{"compound": "NbW3S7Se", "space_group": "Cm", "method": "HSE12", "D(E) averaged from about 0.4 eV below to about 0.4 eV above EF [states/eV per atom]": 0.184}
{"compound": "beta-MoB", "space_group": "Cmcm", "system": "(100) surface, 7.8 Å film", "method": "GGA-PBEsol", "E_vac − EF [eV]": 4.44}
{"compound": "Zn2InPN4", "space_group": "Pmn2_1", "system": "cadmium incorporated on the indium sublattice (Cd_{In}), substituted fraction x = 1/4", "method": "r²SCAN", "lattice parameter along the a axis [Å]": 6.409, "unit-cell edge length b [Å]": 5.498, "cell parameter along the c axis [Å]": 5.240, "average bond length at the dopant site (4 nearest neighbors) [Å]": 2.237, "volumetric strain based on volume per atom [%]": 0.280}
{"compound": "Mg2SeI2", "space_group": "P-3m1", "system": "sheet, 1 ML", "method": "optB86b-vdW", "calculated band-gap energy [eV]": 2.63}
{"compound": "Ta5Mo4", "space_group": "I4/mmm", "system": "(110) face, d_slab = 13.6 Å", "method": "r²SCAN+SOC", "remark": "doubtful: it includes the strain energy of another functional's geometry", "surface energy σ [J/m2]": 2.80}
{"compound": "WNi12Zn3", "space_group": "P4/mmm", "method": "PET-OMat-S (machine-learned potential)", "bulk modulus B [GPa]": 185}
{"compound": "ordered MoSe1.5Te0.5", "space_group": "P2/m", "system": "sheet, layer count 2", "method": "HSE12s", "calculated minimum vertical band gap [eV]": 1.671, "measured": "MoSe1.5Te0.5 (alloy, P63/mmc): optical gap 1.42 eV (1 layer, photoluminescence peak)"}
{"compound": "Ni4PdSn", "space_group": "P-1", "method": "AM05", "calculated band-gap energy [eV]": 0.00}
{"compound": "ZrSe3", "space_group": "P2_1/m", "system": "copper incorporated on the zirconium sublattice (Cu_{Zr}), substituted fraction x = 1/8", "method": "r²SCAN+rVV10", "substitution energy [eV]": 6.02}
{"compound": "Zr3Ti4NiSi8", "space_group": "Pm", "system": "neutral zirconium vacancy (V_{Zr}) (site 2 of 3), simulation box of 32 atoms", "method": "HSE", "D(E) averaged from about 0.4 eV below to about 0.4 eV above EF [states/eV per atom]": 0.360}
{"compound": "CuSn2S4", "space_group": "I41/amd", "method": "GGA-PBEsol", "D(E) averaged from about 0.4 eV below to about 0.4 eV above EF [states/eV per atom]": 0.372}
{"compound": "Ba2CuGa7", "space_group": "Cmm2", "system": "Cd substituting for Ga (site 2 of 5), 1 in 21", "method": "GGA-PBEsol", "remark": "doubtful", "D(E) averaged from about 0.4 eV below to about 0.4 eV above EF [states/eV per atom]": 0.363}
{"compound": "Cd5ZnS4Se2", "space_group": "Pmm2", "method": "GGA-PBEsol", "mean atomic volume [Å^3/atom]": 24.9}
{"compound": "Sr2CrNbO6", "space_group": "C2/m", "system": "sulfur incorporated on the oxygen sublattice (S_{O}) (5-fold site), substituted fraction x = 1/18", "method": "N12", "remark": "not the ground state", "calculated largest Eg near the Fermi energy [eV]": 0.663, "calculated energy gap between occupied and unoccupied states [eV]": 0.663, "measured": "undoped Sr2CrNbO6 (Fm-3m): band gap 2.36 eV (diffuse reflectance)"}
{"compound": "CaCu2O4", "space_group": "Pmna", "method": "HSE", "calculated largest Eg near the Fermi energy [eV]": 2.555, "calculated energy gap between occupied and unoccupied states [eV]": 2.555}
{"compound": "Sn3CuO4", "space_group": "Amm2", "system": "sheet, 1 layer", "method": "HSE", "remark": "doubtful", "E_vac − EF [eV]": 4.73}
{"compound": "zinc-blende AlP", "space_group": "F-43m", "method": "r²SCANh", "calculated largest Eg near the Fermi energy [eV]": 2.417, "calculated energy gap between occupied and unoccupied states [eV]": 2.417, "measured": "band gap 2.45 eV (300 K, indirect absorption edge)"}
{"compound": "Cu3Au-type MnNi3", "system": "molybdenum incorporated on the nickel sublattice (Mo_{Ni}), Mo doping level: 4.17%", "method": "r²SCAN", "remark": "doubtful", "total spin moment ms of the cell [Bohr magnetons]": 42, "largest local magnetic moment (spin contribution) [Bohr magnetons]": 3.625}
{"compound": "TaNb5Co7", "space_group": "R3m", "method": "BLYP", "remark": "doubtful: it includes the strain energy of another functional's geometry", "formation energy per atom [eV atom⁻¹]": -0.14}
{"compound": "VSn2", "space_group": "P6222", "method": "GGA-PBEsol", "mean atomic volume [Å^3/atom]": 19.1, "measured": "VSn2 (Fddd): volume 20.24 Å³/atom (diffraction)"}
{"compound": "ordered CaPtSi0.25Ge0.75", "space_group": "R3", "method": "rev-vdW-DF2", "D(E) averaged from about 0.4 eV below to about 0.4 eV above EF [states/eV per atom]": 0.312}
{"compound": "ordered CsCl0.75Br0.25", "space_group": "Pm-3m", "system": "neutral chlorine vacancy (V_{Cl}), simulation box of 32 atoms", "method": "DSH", "calculated largest Eg near the Fermi energy [eV]": 5.405, "calculated energy gap between occupied and unoccupied states [eV]": 1.959, "total spin moment ms of the cell [Bohr magnetons]": 1, "largest local magnetic moment (spin contribution) [Bohr magnetons]": 0.020}
{"compound": "ZnW8N9", "space_group": "R3m", "system": "close dopant pair", "method": "r²SCAN", "energy change ΔE on forming the pair from isolated defects [eV]": 0.482}
{"compound": "AlBiS2", "space_group": "P2/c", "system": "(001) face, d_slab = 11.8 Å", "method": "r²SCAN+SOC", "remark": "doubtful: it includes the strain energy of another functional's geometry", "surface energy σ [J/m2]": 0.35}